Zr6CuIn in No. 200
functional: HSE12
atomic volume: 21.4 A^3/atom

Sn5S2Se2Te in R3m, +2.4% biaxial strain in the (10-10) plane
functional: GGA-PBEsol
atomic volume: 26.7 A^3/atom

SrO in No. 194, started as wurtzite
functional: r²SCAN0
calculated smallest valence-to-conduction band gap at the same k-point: 4.928 eV
ΔE relative to the B1 phase: 91.67 meV per atom
measured: SrO (Fm-3m): smallest direct gap = 5.79 eV (at X, at an unstated temperature, by optical measurements, on a single crystal)

NaTaOCl4 in No. 5, -2.4% biaxial strain in the (100) plane
functional: rVV10
remark: without LO-TO splitting
highest Γ-point phonon frequency: 598 cm^-1